Computed values

Within PET-OMat-S (machine-learned potential), NaAs₃ (R3̄m) (remark: without LO-TO splitting) is found to have a highest optical phonon frequency at Γ of 342 1/cm.
Cs3RbBr4 (Pm-3m) was studied in PET-OMAD-S (machine-learned potential), where its ΔE_f equals -1.87 eV/atom.
alpha-tungsten (-1% biaxial strain in the (001) plane) was studied in DFT (PBEsol), where its resistivity–mean free path product in the basal plane equals 7.628 10⁻¹⁶ Ω m², its ρ_0λ along c equals 7.888 10⁻¹⁶ Ω m², its strain energy E_s equals 5.651 meV atom⁻¹ and its half-trace of the in-plane stress tensor (compression negative) equals -6.102 GPa.
MoWN (I4̄m2) was studied in DFT (PBEsol), where its density of states within about 0.2 eV of the Fermi energy equals 0.644 states/eV per atom, its orientationally averaged unscreened plasma frequency equals 5.271 eV, its ħω_p,ab equals 5.582 eV, its Drude ħω_p (c-axis component) equals 4.587 eV, its ρ_0λ averaged over transport directions equals 8.080 10⁻¹⁶ Ω m² and its resistivity–mean free path product in the basal plane equals 7.281 10⁻¹⁶ Ω m².
Within DFT (PBEsol), ordered CdS₀.₅Te₀.₅ (P4̄m2) is found to have a bulk modulus B_0 of 50 GPa.
As measured, ZnTe (zinc blende (ZnTe-I), F-43m) has a bulk modulus of 50.6 GPa (powder, high-pressure XRD). ZnTe (zinc telluride) (R3m) was studied in DFT (PBEsol), where its bulk modulus B_0 equals 51 GPa.
perovskite NiCaH₃ was studied in DFT (PBE), where its ΔE_f equals -0.47 eV/atom.
Within vdW-DF-C09, NaAsCO (R3m) (remark: doubtful: it relaxed to a cell whose proportions differ from the given one's by over 8%) is found to have an average volume per atom of 26.6 Å^3/atom.
PdSr₂Se₃ (Immm) was studied in DFT (PBEsol), where its Debye temperature (elastic) equals 228.1 K.
Within DFT (PBEsol), ordered Sr₀.₅Ca₀.₅Mg₂Sb₂ (C2/m) is found to have an average volume per atom of 28.8 Å^3/atom.
Experiment gives CdCl2 (R-3m) a volume of 24.94 Å³/atom (diffraction). Within PET-MAD-S 1.6+D3(BJ) (machine-learned potential), CdCl2 (R-3m) is found to have an average volume per atom of 24.7 Å^3/atom.
Within HSE06@PBE, B1 sodium hydride is found to have a calculated band gap of 4.85 eV.